DFT results

Crystal & Space group & Case & Functional & Result & lab value \\
\hline
YNi₂B₂C & I4/mmm, no. 139 & +1.5% biaxial strain parallel to (110) & DFT (PBE) & density of states within about 0.2 eV of the Fermi level 0.514 states/eV per atom; energy relative to the unstrained cell 5.107 meV/atom; mean in-plane stress, positive in tension 5.305 GPa & - \\
LiBaLaTeO6 & F-43m & at 16 GPa & DFT (PBEsol) & mean electron mass 1.26 electron masses & - \\
TiAl₃N₄ & P-43m, no. 215 & - & SevenNet-l3i5 (machine-learned potential) & volume 11.2 Å³ per atom & - \\
Pb₂ZrHfO₆ & P4mm, no. 99 & - & MACE-MPA-0 (machine-learned potential) & lowest optical phonon at the zone centre (negative if imaginary) -57.23 cm⁻¹ & - \\
wolframite-type ScTaO4 & P2/c & - & MACE-MPA-0+D3(BJ) (machine-learned potential) & energy relative to the P-4m2 structure -130.7 meV/atom & - \\
Rb₃PBr₆ & Fm-3m, no. 225 & - & DFT (PBE) & energy of formation -1.22 eV per atom & - \\
InVO₄ & Cmmm, no. 65 & - & PW91 & volume 11.7 Å³ per atom & InVO4 (Cmcm): volume = 13.53 Å³/atom (diffraction) \\
Nb₄CN₃ & Cmmm, no. 65 & - & DFT (PBE) & density of states within about 0.2 eV of the Fermi level 0.412 states/eV per atom; shear modulus (Hill average) 152.6 GPa; Young's modulus (Hill average) 390.2 GPa; Poisson's ratio (Hill average) 0.279; longitudinal speed of sound in a polycrystal 7.851 km/s; transverse speed of sound in a polycrystal 4.349 km/s & - \\